Calculated properties

orthorhombic ordered Cd0.75Zn0.25Te0.5Se0.5 [Cmm2]; Stillinger-Weber (force field); Hill-averaged shear modulus GH: 25.10 GPa; Young's modulus E in the Hill approximation: 64.79 GPa; max. Γ phonon freq. (computed cell): 286.2 cm^-1
rhombohedral scandium aluminate [R32]; GGA-PBE; Hill-averaged shear modulus GH: 100.3 GPa; Young's modulus E in the Hill approximation: 257.5 GPa; elastic tensor component C11: 358.0 GPa; elastic tensor component C12: 151.0 GPa [measured: ScAlO3 (perovskite, Pnma): shear modulus 140 GPa (isotropic aggregate value)]
cubic ordered Mg0.5Cd0.5In2O4 [F-43m]; SevenNet-l3i5 (machine-learned potential); Hill-averaged shear modulus GH: 49.34 GPa; Young's modulus E in the Hill approximation: 131.9 GPa; elastic tensor component C11: 181.8 GPa; elastic tensor component C12: 110.8 GPa; elastic tensor component C44: 61.53 GPa
Bi2Sb6SeSTe10 [Pm]; PET-OMAD-S+D3(BJ) (machine-learned potential); Hill-averaged shear modulus GH: 20.50 GPa; Young's modulus E in the Hill approximation: 53.77 GPa; max. Γ phonon freq. (computed cell): 205.3 cm^-1; mixing energy relative to BiSb3SeTe5 and BiSb3STe5 in the Cm structure: 1.257 meV atom⁻¹
rock salt yttrium mononitride [Fm-3m]; r2SCAN+rVV10; Hill-averaged shear modulus GH: 130.7 GPa; Young's modulus E in the Hill approximation: 313.3 GPa; elastic tensor component C11: 345.7 GPa; elastic tensor component C12: 86.53 GPa; elastic tensor component C44: 131.5 GPa; Poisson's ratio (Hill): 0.198
monoclinic Pd3PtGe2Si2 [Cm]; MACE-MPA-0 (machine-learned potential); Hill-averaged shear modulus GH: 50.56 GPa; Young's modulus E in the Hill approximation: 134.9 GPa; max. Γ phonon freq. (computed cell): 314.6 cm^-1; mixing energy relative to Pd2GeSi and Pt2GeSi in the Cm structure: -6.075 meV atom⁻¹
zinc-blende InSb [F-43m]; PET-OMat-S (machine-learned potential); Hill-averaged shear modulus GH: 16.22 GPa; Young's modulus E in the Hill approximation: 42.57 GPa; elastic tensor component C11: 50.19 GPa; elastic tensor component C12: 31.53 GPa; elastic tensor component C44: 23.49 GPa; Poisson's ratio (Hill): 0.312 [measured: shear modulus 22.1 GPa (isotropic average of measured elastic constants), Young's modulus 61.9 GPa (zincblende, isotropic polycrystal average), C11 64.72 GPa (single crystal, 300 K), C12 36.5 GPa (cubic), C44 30.2 GPa (cubic ZnS structure), Poisson's ratio 0.298 (isotropic average of measured elastic constants)]
orthorhombic ordered Mg0.5Zn0.5Ge2O5 [Amm2]; SevenNet-l3i5 (machine-learned potential); Hill-averaged shear modulus GH: 65.89 GPa; Young's modulus E in the Hill approximation: 174.1 GPa; max. Γ phonon freq. (computed cell): 805.0 cm^-1; mixing energy relative to MgGe2O5 and ZnGe2O5 in the Cmcm structure: 0.737 meV atom⁻¹; Poisson's ratio (Hill): 0.321; longitudinal wave speed cL in a polycrystal: 7.041 km s⁻¹